Computed values

Compound & Symmetry & System & observed & Theory & Remark & V/N [Å³ per atom] \\
\hline
Ag$_{4}$In$_{3}$ & I4/mmm, tetragonal & - & - & r2SCAN & - & 20.1 \\
Ag6AsPO8 & R3 & -3% biaxial strain in the (10-10) plane & - & PBEsol & doubtful: the cell isn't fully relaxed & 13.6 \\
Ga$_{7}$AlTeSe$_{7}$ & P3m1, trigonal & under an applied pressure of 4 GPa & - & rev-vdW-DF2 & - & 23.2 \\
AlCrRh$_{4}$Ga$_{2}$ & P4/mmm, tetragonal & under an applied pressure of 6 GPa & - & PBEsol & - & 13.0 \\
AgCdInSe3 & Cc & - & - & PBEsol & - & 27.7 \\
SnPt$_{3}$Te$_{8}$ & P$\bar{3}$m1, trigonal & - & - & r²SCAN+D3(BJ) & - & 26.1 \\
IrCu$_{11}$ & P$\bar{6}$2m, hexagonal & -1.5% (11$\bar{2}$0) biaxial strain & - & r2SCAN & - & 11.7 \\
KScPb$_{2}$O$_{6}$ & P4/mmm, tetragonal & under an applied pressure of 6 GPa & - & PBEsol & - & 13.8 \\
Ti$_{2}$HfVN$_{4}$ & R3m, rhombohedral & +1.5% (0001) biaxial strain & - & PBEsol & - & 9.8 \\
C$_{4}$H$_{5}$IN$_{2}$O & P$\bar{1}$, triclinic & -1.5% (010) biaxial strain & unstrained C4H5IN2O (P-1): volume 12.42 Å³/atom (296 K, diffraction) & HSE06+D3 & - & 12.0 \\
HfTiCu$_{3}$ & P4mm, tetragonal & - & - & PET-OMat-S (machine-learned potential) & - & 14.8 \\
MgMnCuPt & F$\bar{4}$3m, cubic & - & - & HSE06 & not the ground state & 15.3 \\
Co$_{3}$As & Pm$\bar{3}$n, cubic & - & - & MS-PBEl & - & 11.6 \\
C$_{13}$H$_{16}$Ru & P2$_{1}$2$_{1}$2$_{1}$, orthorhombic & under an applied pressure of 4 GPa & C13H16Ru (P212121) at ambient pressure: volume 8.90 Å³/atom (150 K, diffraction) & rVV10 & - & 7.3 \\
PtI$_{2}$Br & C2/c, monoclinic & +2% (001) biaxial strain & - & MACE-MPA-0 (machine-learned potential) & - & 36.3 \\
La$_{2}$Ru$_{3}$CoGa$_{4}$ & P$\bar{4}$m2, tetragonal & - & - & PET-OMat-S (machine-learned potential) & - & 18.9 \\
Hg2Zn2S3Te & R3m & -0.5% biaxial strain in the (11-20) plane & - & Stillinger-Weber (force field) & - & 23.9 \\
PtCoNi$_{4}$ & Pmmm, orthorhombic & - & - & MACE-MPA-0 (machine-learned potential) & - & 11.9 \\
ordered SrS$_{0.2}$Se$_{0.8}$ & Immm, orthorhombic & - & - & SevenNet-0 (machine-learned potential) & - & 30.6 \\
ordered AlP$_{0.2}$As$_{0.8}$ & R$\bar{3}$m, rhombohedral & - & - & PET-OMAD-S (machine-learned potential) & - & 17.6 \\
B$_{4}$N$_{2}$PSb & Cm, monoclinic & - & - & PBEsol & - & 11.3 \\
Mo2Re2S5TeSe2 & Pm & +0.5% uniaxial strain along [100] & - & r²SCAN+D3(BJ) & - & 19.3 \\
Sc$_{2}$In$_{2}$AlN$_{5}$ & R$\bar{3}$m, rhombohedral & ordered, space group R$\bar{3}$m, 0% unlike pairs & - & r2SCAN & - & 11.3 \\
BSc3N4 & Imm2 & - & - & GAM & - & 12.7 \\